compound & symmetry & case & method & remark & mean atomic volume [Å³/atom] & measured \\
\hline
rhodium diantimonide & P2$_{1}$/c & uniaxial strain ∥ [100]: +1.2% & PBEsol & - & 22 & unstrained RhSb2 (P21/c): volume = 21.58 Å³/atom (diffraction) \\
Ti-Pt-Al compound TiPt$_{2}$Al & P4/mmm & -3% isotropic strain within the (001) plane & EAM (force field) & doubtful: it relaxed to a cell whose proportions differ from the given one's by over 8% & 15 & - \\
zirconium titanium germanide (Zr$_{2}$Ti$_{3}$Ge$_{4}$) & P2$_{1}$/c & at p = 2 GPa & PBEsol & - & 16 & - \\
scheelite-type zirconium orthogermanate & - & -0.5% isotropic strain within the (001) plane & PBEsol & - & 10 & unstrained ZrGeO4 (I41/a): volume = 10.41 Å³/atom (diffraction) \\
BN & P-6m2 & +2% uniaxial strain along [1-100] & rev-vdW-DF2 & - & 9 & unstrained BN (F-43m): volume = 5.91 Å³/atom (diffraction) \\
Mn-Ir compound Mn$_{3}$Ir & I4/mmm & - & PBEsol & - & 11 & - \\
Ag$_{2}$CuPO$_{4}$ & P1 & - & PBEsol & - & 12 & - \\
tantalum tungsten selenide (TaW$_{3}$Se$_{8}$) & P$\bar{6}$m2 & +1.6% isotropic strain within the (0001) plane & rev-vdW-DF2 & - & 22 & - \\